At the optB88-vdW level, La₃Cd₂Sn₄ [C2/m] shows a density of states within about 0.2 eV of the Fermi level of 0.470 states/eV per atom.

According to GGA-PBEsol, MnP-type PdGe [Pnma] (-2.4% biaxial strain in the (001) plane) has a density of states within about 0.2 eV of the Fermi level of 0.272 states/eV per atom, an energy relative to the unstrained cell of 11.74 meV/atom and a mean in-plane stress, positive in tension of -4.902 GPa.

At the rMGGAC level, MgLaIrGe₂ [I4̄m2] (+1.2% uniaxial strain along [001]) shows a density of states within about 0.2 eV of the Fermi level of 0.399 states/eV per atom.

At the WC level, Ir₂PtNiSi₄ [Amm2] shows a density of states within about 0.2 eV of the Fermi level of 0.296 states/eV per atom.

At the GGA-PBEsol level, RhCo₇ [P6̄m2] shows a density of states within about 0.2 eV of the Fermi level of 0.947 states/eV per atom, a spin polarisation near the Fermi level of -41.43 %, a shear modulus (Hill average) of 118.8 GPa, a Young's modulus (Hill average) of 306.6 GPa, an elastic constant C11 of 405.6 GPa and an elastic constant C12 of 181.3 GPa.

At the r²SCAN level, Ti₂HfVN₄ [R3m] shows a density of states within about 0.2 eV of the Fermi level of 0.495 states/eV per atom.

At the mBEEF level, CoCu2Pt2Pd4 [Imm2] shows a density of states within about 0.2 eV of the Fermi level of 0.697 states/eV per atom, a spin polarisation near the Fermi level of -20.55 % and a largest spin moment on one atom of 2.246 μB.

At the r²SCAN level, Co3Ir2Si5 [C2/m] (+1.6% uniaxial strain along [100]) shows a density of states within about 0.2 eV of the Fermi level of 0.463 states/eV per atom, an energy relative to the unstrained cell of 1.367 meV/atom and a uniaxial stress, positive in tension of 2.263 GPa.

At the r2SCAN-L level, C16 Al₂Cu shows a density of states within about 0.2 eV of the Fermi level of 0.336 states/eV per atom.

At the r²SCAN level, RuPd3GeSi3 [R3] (on the lattice of RuCo3GeSi3) shows a density of states within about 0.2 eV of the Fermi level of 0.284 states/eV per atom.

According to GGA-PBEsol, Cu₂MnGeS₄ [I4̄2m] has a density of states within about 0.2 eV of the Fermi level of 0.118 states/eV per atom, a spin polarisation near the Fermi level of 14.02 % and a largest spin moment on one atom of 3.950 μB. Experiment gives Cu2MnGeS4 (Pmn21) an ordered moment of 4.3 μB (for Mn, neutron diffraction).

According to GGA-PBEsol, Pd₅Mn₂Sb [I4/mmm] has a density of states within about 0.2 eV of the Fermi level of 0.414 states/eV per atom and a largest spin moment on one atom of 3.696 μB.

According to GGA-PBEsol, Hf₂Sn [I4/mmm] (+1.5% biaxial strain in the (001) plane) (remark: doubtful: the average over energy may be far from the value at the Fermi level itself, and can even change the other way) has a density of states within about 0.2 eV of the Fermi level of 0.519 states/eV per atom.

According to GGA-PBEsol, Ta₅Al₂C₃ [R3̄m] has a density of states within about 0.2 eV of the Fermi level of 0.202 states/eV per atom.

At the HISS+SOC level, Ta₅Sb [Cmmm] shows a density of states within about 0.2 eV of the Fermi level of 0.550 states/eV per atom.

At the v2-sregTM level, Ba₂In₇Sn [P4̄m2] (-1% uniaxial strain along [110]) (remark: doubtful) shows a density of states within about 0.2 eV of the Fermi level of 0.289 states/eV per atom.